First-principles data

Crystal, Space group, System, Functional, Remark, Result, measured
monoclinic Zn₃CaO₄, Cm, -, SevenNet-l3i5 (machine-learned potential), -, cell volume per atom 13.7 A^3/atom, -
monoclinic Ru₆Ta₅Ti, P2/m, 6 GPa, r2SCAN, -, electronic DOS in a window of about ±0.4 eV centered on the Fermi energy 0.551 states/eV per atom, -
NaLuAg8Sb4, C2/m, -, PBE, -, formation energy -0.16 eV atom⁻¹, -
trigonal Sn₃C₂Ge, P3m1, -, PBE, -, cell volume per atom 20.4 A^3/atom, -
La2YAlO6, P4/mmm, -, r2SCAN, -, computed E_g 2.30 eV, -
Ge7Si3, R3m, -, SCAN, doubtful, electron band mass 0.14 m0, -
rhombohedral AlGaSc₂O₆, R3, -3% biaxial strain parallel to (0001), PBEsol, -, unit-cell parameter a 4.950 Å; unit cell dimension c 14.09 Å; density 4.708 g/cm³; mean nearest-neighbour (NN) spacing 1.916 Å; shortest Al–neighbor distance in the first coordination shell 1.869 Å; first-shell Al bond distance (max.) 1.948 Å, -
B-tantala, -, -, PBEsol, -, cell volume per atom 12.0 A^3/atom, Ta2O5 (Pmmm): volume = 12.73 Å³/atom (diffraction)
trigonal PbSbAsO₆, P3̄1c, -, HSE06@PBE, -, computed E_g (direct) 3.585 eV, -
GaAlPSb, Pmm2, -, MACE-MPA-0 (machine-learned potential), -, lowest Γ-point phonon frequency excluding acoustic modes (imaginary reported as negative) 82.37 cm^-1, -
monoclinic AuAgK₄SbAs, Cm, "+1.5% biaxial strain parallel to (001), zero out-of-plane strain", PET-OMAD-S (machine-learned potential), -, E_strain 1.942 meV per atom; mean biaxial stress (tension positive) 0.650 GPa, -
tetragonal CuRuNb₂, P4/mmm, -, vdW-DF2, -, electronic DOS in a window of about ±0.2 eV centered on the Fermi energy 0.915 states/eV per atom; ⟨v_F⟩ 2.883 10⁵ m/s, -